DFT results

the study of a defect (r2SCAN, against HSE06's band edges) predicts that a Na interstitial in Sr₂PtTiO₆ (I4/m, tetragonal) has an E_form (mid-gap Fermi level, growth conditions favoring the defect) of 3.98 eV and an interstitial formation energy at mid-gap (elemental reference) of 1.52 eV. r²SCAN predicts that Zn₂BeO₃ (Cmc2₁, orthorhombic) has a total magnetic moment per atom of 0.00 μ_B/atom. the study of adsorption in HSE06+D4 (starting from r2SCAN's structures) predicts that the (010) surface of Ag2ZnSiS4 (Pc) has an energy change on oxygen adsorption using the HSE06 hybrid functional with Grimme's D4 dispersion of 1.71 eV, an energy change on sulfur adsorption using the HSE06 hybrid functional with Grimme's D4 dispersion of 0.86 eV and an oxygen adsorption energy minus sulfur adsorption energy using HSE06 with the D4 dispersion correction of 0.852 eV. r2SCAN+rVV10, against HSE06's band edges predicts that Ag substituting for Zn in HgZn₃Te₄ (Pmn2₁, orthorhombic) has an acceptor level above the VBM of 0.07 eV and an energy separation between the deepest defect level and the nearest band edge of 0.07 eV. rev-vdW-DF2 predicts that chalcopyrite BeSnAs₂ has a volume per atom of 22.4 Å^3/atom. r²SCAN gives Y₂TeSe (R3m, rhombohedral) a bulk modulus K of 74 GPa. r²SCAN predicts that a (114) slab of ScNbNi₂Sn₂ (I-42d, tetragonal) (spin-unpolarized) (remark: may be polar) has a surface energy per unit area of 2.12 J/m². HSE06 predicts that AsSe₂ (C2, monoclinic) has a calculated VBM–CBM gap of 1.77 eV. r²SCAN predicts that SrZn₂N₂ (P-3m1, trigonal) has a bulk modulus K of 122 GPa. r2SCAN+rVV10 gives a (001) slab of In₃₁RuTe₁₆Se₃₂ (Cm, monoclinic) a surface energy per unit area of 0.46 J/m². HSE06 gives defect chalcopyrite HgAl₂S₄ a total magnetic moment per atom of 0.00 μ_B/atom. r2SCAN+rVV10 gives the (01-12) surface of Sr5Nb4O15 (P-3m1) a surface energy per unit area of 1.25 J/m². r²SCAN gives Ca₂Cu₂Ge₃ (Cmcm, orthorhombic) a total magnetic moment per atom of 0.00 μ_B/atom. an optimally tuned hybrid (PBE-based, with a spin-orbit correction) gives BaZnO₂ (P3₁21, trigonal) an offset of the lowest direct gap above the band gap, calculated with the optimally tuned hybrid of 0.02 eV. HSE06+D3 gives Mg4Te3S (Pmm2) an enthalpy of formation of -1.10 eV atom⁻¹. r²SCAN gives Mn3Co (Immm) a volume per atom of 12.9 Å^3/atom. r2SCAN+rVV10 gives Mg₂MnWO₆ (R3, rhombohedral) a maximum on-site magnetic moment of 3.97 μB, a magnetization of 0.00 T and an energy of the lowest non-ferromagnetic order relative to the ferromagnetic state of -14 meV per magnetic atom. r²SCAN predicts that Ta2Mn3Si (P63/mmc) has a maximum on-site magnetic moment of 2.00 μB, a magnetization of 0.00 T, a magnitude of the spin polarization at the Fermi level of 0.00 % and an energy of the lowest non-ferromagnetic order relative to the ferromagnetic state of -20 meV per magnetic atom. r²SCAN predicts that a (211) slab of Sc₂N (Fd-3m, cubic) has a surface energy per unit area of 1.82 J/m². r²SCAN predicts that RhGe (Pnma) has a mean E_vac for a set of vacancies of 1.80 eV. r2SCAN+rVV10 predicts that a (101) slab of rutile IrO₂ has a surface energy per unit area of 2.29 J/m². r2SCAN+rVV10 gives LaIn₃S₆ (P2₁/m, monoclinic) a bulk modulus K of 73 GPa. RPBE predicts that a (011) slab of Cu₁₇Ag₂₃ (P1, triclinic) has a surface energy per unit area of 0.69 J/m². r²SCAN predicts that Rb4RuO4 (C2/m) has a volume per atom of 21.2 Å^3/atom. the study of adsorption in BEEF-vdW (on RPBE's structures) predicts that the (0001) surface of Nb7Ni6 (R-3m) has a standard deviation of the hydrogen adsorption energy over the BEEF-vdW ensemble of 0.08 eV, a BEEF-vdW ensemble spread in ΔE_ads(OH) of 0.20 eV and a BEEF-vdW ensemble uncertainty in the adsorption energy difference between H and OH of 0.14 eV. an optimally tuned hybrid with spin-orbit coupling gives kesterite Cu₂MgSnS₄ a calculated VBM–CBM gap of 1.62 eV. Experimentally, Cu2MgSnS4 (I-4) has a band gap of 1.55 eV (film, optical absorption). r2SCAN+rVV10 predicts that In3AlP4 (I-42m) has a total magnetic moment per atom of 0.00 μ_B/atom. r²SCAN predicts that ScZr₂Si₂ (P4/mbm, tetragonal) has a bulk modulus K of 125 GPa. G0W0 with spin-orbit coupling predicts that matlockite PbClF has a calculated VBM–CBM gap of 5.08 eV. Experiment gives PbClF (P4/nmm) an optical gap of 4.59 eV (single crystal, transmission edge). r²SCAN predicts that Rh₂B (R3m, rhombohedral) (spin-unpolarized) has a volumetric mass density of 10.43 g/cm3, an atomisation energy per atom of 5.94 eV atom⁻¹ and a total density of states (TDOS) at EF of 0.771 per eV per atom. r2SCAN+rVV10 gives GdBiS₃ (Pnma, orthorhombic) an energy separation to the next conduction band at the CBM of 0.15 eV, a minimum VB1–VB2 splitting over states near the VBM of 0.02 eV, a smallest principal effective mass of holes of 0.53 m₀, an effective hole mass mh* along the direction of largest mass of 5.56 m₀, an energy separation between the VBM and the opposite-spin valence band edge of 0.00 eV and a vertical energy spacing from the valence band edge to the next band below of 0.23 eV. r2SCAN+D4 gives 1T-PtTe₂ an exfoliation energy (E_exf) of 23.23 meV Å⁻².